Compound & Symmetry & System & measured & Functional & Remark & Result \\
\hline
kotulskite (PdTe) & P63/mmc & W substituting for Pd, 1 in 16 & - & vdW-DF3-opt1 & - & electronic density of states near the Fermi level (within about 0.4 eV) 0.600 states/eV per atom \\
scandium manganese fluoride (ScMnF$_5$) & C2/c & Sb dopant on a Mn site, 1 in 4 & - & GGA-PBEsol & - & total spin magnetic moment of the cell 16 μ_B; highest spin moment of any atom 4.264 μ_B \\
lanthanum yttrium oxide (La$_2$YO$_3$) & P$\bar{3}$m1 & - & - & SevenNet-0 (machine-learned potential) & - & lowest zone-center optical phonon frequency (negative if imaginary) 81.96 1/cm \\
HfAu5 & Cmmm & (010) surface, 6.0 Å film & - & HSE & - & electronic density of states near the Fermi level (within about 0.2 eV) 0.657 states/eV per atom \\
rubidium silver rhodium chloride (Rb$_2$AgRhCl$_6$) & Fm$\bar{3}$m & (110)-oriented surface, 10.5 Å film & - & GGA-PBEsol & - & VBM depth below vacuum 5.83 eV \\
intermetallic PdPtCuAl & Fmmm & - & - & r²SCAN & - & density 11.92 g/cm3; average nearest-neighbour interatomic distance 2.618 Å; a-axis length 5.759 Å; b-axis lattice constant 6.664 Å; unit-cell parameter c 11.38 Å; mean separation ⟨d⟩ between platinum and its 12 closest neighbors 2.702 Å \\
intermetallic CoFe(110) & Pm$\bar{3}$m & 7.9 Å film & - & HSE & doubtful: it includes the strain energy of another functional's geometry & specific surface energy 2.69 J/m² \\
intermetallic PtAg & - & (10$\bar{1}$1) surface slab, about 9 Å thick ({20-21} on the underlying hexagonal axes), with Cu for the outermost Ag & - & HSE & - & electronic density of states near the Fermi level (within about 0.2 eV) 0.530 states/eV per atom \\
ZrGeO$_4$ & I4$_1$/amd & - & ZrGeO4 (I41/a): volume 10.41 Å³/atom (diffraction) & rigid-ion Morse (force field) & - & volume per atom 11.8 Å³/atom \\
Ca$_2$LaInSe$_2$S$_2$ & P2/m & - & - & r²SCAN & - & incompressibility 49 GPa \\
Zr$_4$BTe$_4$(010) & C2/m & 3.7 Å film & - & N12 & - & electronic density of states near the Fermi level (within about 0.2 eV) 0.730 states/eV per atom \\
intermetallic CaLa$_2$AgAu$_5$ & Amm2 & - & - & GGA-PBEsol & - & volume per atom 22.9 Å³/atom \\
ordered PdSe$_{0.75}$S$_{1.25}$ & P3m1 & - & - & r²SCAN & doubtful: it includes the strain energy of another functional's geometry & E$_{form}$ -0.26 eV atom⁻¹ \\
intermetallic Sr$_2$RhZn(11$\bar{2}$0) & R3m & 8.6 Å film & - & r²SCAN & - & average nearest-neighbour interatomic distance 2.727 Å; vertical distance between the film's topmost and bottommost nuclei 6.574 Å; shortest interatomic distance 2.403 Å \\
intermetallic Hf$_2$NbAg(110) & P4/mmm & 7.1 Å film & - & r²SCAN & - & average nearest-neighbour interatomic distance 2.859 Å; vertical distance between the film's topmost and bottommost nuclei 4.706 Å; shortest interatomic distance 2.807 Å \\
copper niobium vanadium oxide (Cu$_2$NbVO$_6$) & R3 & - & - & PET-OMat-S+D3(BJ) (machine-learned potential) & doubtful: the cell and its end members may not have kept one structure & mixing energy relative to CuVO$_3$ and CuNbO$_3$ in the R$\bar{3}$ structure -5.965 meV/atom \\